{"compound": "Cd5Zn3Se6Te2", "space_group": "R3m", "system": "Mg substituting for Zn (site 1 of 3), 1 in 9", "method": "DFT (r2SCAN)", "substitution energy [eV]": -1.38}
{"compound": "SiO2", "space_group": "Pmma", "system": "neutral Si vacancy (site 2 of 2), 36-atom cell", "method": "hybrid DFT (HSE06)", "mean outward shift of the defect site's first shell of neighbours [Å]": 0.125, "largest shift of a host atom [Å]": 0.538}
{"compound": "Ti2NiPd", "space_group": "Cmmm", "method": "mBEEF", "density of states within about 0.4 eV of the Fermi level [states/eV per atom]": 1.197}
{"compound": "Rh-Co compound Rh8Co", "space_group": "I4/mmm", "method": "MACE-MPA-0 (machine-learned potential)", "remark": "not the ground state", "elastic constant C44 [GPa]": 181.3, "Poisson's ratio (Hill average)": 0.280, "longitudinal speed of sound in a polycrystal [km/s]": 6.330, "transverse speed of sound in a polycrystal [km/s]": 3.498, "elastic Debye temperature [K]": 482.4}
{"compound": "BiSBr", "space_group": "P21/m", "system": "isolated sheet, 1-layer-thick film", "method": "HSE06+D3", "theoretical smallest direct gap [eV]": 2.973, "experimental value": "BiSBr (Pnma): smallest direct gap 2.25 eV (nanostructure, optical absorption)"}
{"compound": "ordered Mg0.5Zn0.5O", "space_group": "C222", "system": "point defect V_Mg (q = 0) (site 2 of 2), cell size N_atoms = 24", "method": "DD-r²SCANH", "remark": "doubtful", "theoretical widest gap near the Fermi level [eV]": 2.616, "experimental value": "Mg0.5Zn0.5O (alloy): band gap 4.5 eV (film)"}
{"compound": "ordered HfSb0.25As0.5P0.25", "space_group": "P-6m2", "system": "point defect Ga_Sb, substitution level 1/4", "method": "DFT (r2SCAN)", "lattice constant a [Å]": 3.798, "lattice constant c [Å]": 12.89, "mean distance from the doped site to its 6 nearest neighbours [Å]": 2.789, "change in volume per atom [%]": -0.733}
{"compound": "SnGeZrF8", "space_group": "Cm", "method": "r²SCAN-L", "hole mass (harmonic mean over directions) [m_e]": 1.482}